Simulation summary

A15 Ta3Au (Pm-3n)
functional: SevenNet-l3i5 (machine-learned potential)
remark: without LO-TO splitting
top optical phonon: 201 cm⁻¹

VMoSi (Ima2), lattice parameters set to TiMoSi values
functional: HSE06
computed band gap: 0.00 eV

Y5AlN6 (Cmmm), lattice parameters set to Sc5AlN6 values
functional: PBEsol
lowest optical phonon at the zone centre (negative if imaginary): -264.1 cm⁻¹

Mg4ZrAg (P4/mmm)
functional: TM
energy of formation: -0.05 eV per atom

tantalum nitride (TaN) (P-62m)
functional: r²SCAN+D3(BJ)+SOC
density of states within about 0.2 eV of the Fermi level: 0.086 states/eV per atom

Cu2Zn4AlSi (P-6m2), lattice parameters set to Pt2Zn4AlSi values
functional: LDA
density of states within about 0.2 eV of the Fermi level: 0.296 states/eV per atom

A15 vanadium-gallium (Pm-3n), (001) in-plane biaxial strain of +1.5%
functional: PET-MAD-S 1.6 (machine-learned potential)
remark: without LO-TO splitting
top optical phonon: 255 cm⁻¹

LaYInCd (F-43m)
functional: MACE-MPA-0 (machine-learned potential)
bulk modulus: 51 GPa

Mg2Cd3Se3S2 (Cm)
functional: WC
hole mass (harmonic mean over directions): 0.351 m_e

In3AuP4 (I-42m)
functional: PBEsol
density of states within about 0.2 eV of the Fermi level: 0.514 states/eV per atom

As3P (P-1)
functional: PBE0
computed band gap: 0.92 eV

trigonal barium disilicide, (11-20) in-plane biaxial strain of -0.75%
functional: r²SCAN+SOC
volume: 25.3 Å³ per atom
measured: unstrained BaSi2 (P-3m1): volume 25.20 Å³/atom (diffraction)

VMo (Fd-3m)
functional: HSE06
lowest optical phonon at the zone centre (negative if imaginary): 241.3 cm⁻¹

Sc3AlN4 (Pm-3m), under 4 GPa
functional: PBEsol
lowest optical phonon at the zone centre (negative if imaginary): 82.21 cm⁻¹

Zr3V3SiAs2 (P-62m), lattice parameters set to Zr3Ti3SiAs2 values
functional: PBEsol+SOC
net moment: 0.37 μB per atom

HfRuCuSi2 (I-4m2), (001) in-plane biaxial strain of +1.5%
functional: r2SCAN
strain normal to the (001) plane: -1.488 %

Sr2CuO3 (Immm), +1.2% biaxial strain in the (001) plane
functional: HSE06
lowest optical phonon at the zone centre (negative if imaginary): 115.7 cm⁻¹

BaTl2 (Imma)
functional: PBEsol
volume: 32.9 Å³ per atom

Sr3PBr3 (Pm-3m)
functional: HSE06
energy of formation: -2.01 eV per atom

delafossite silver aluminate (R-3m)
functional: DD-r²SCANH
computed smallest direct gap: 4.606 eV

Re2N (P63/mmc)
functional: LDA
computed band gap: 0.00 eV

Co2CuAl (Fm-3m)
functional: MACE-MPA-0 (machine-learned potential)
volume: 11.6 Å³ per atom

AuNiAgIn (F222)
functional: r2SCAN
volume: 16.4 Å³ per atom

RbKPb2S3 (Cm)
functional: LDA
volume: 29.2 Å³ per atom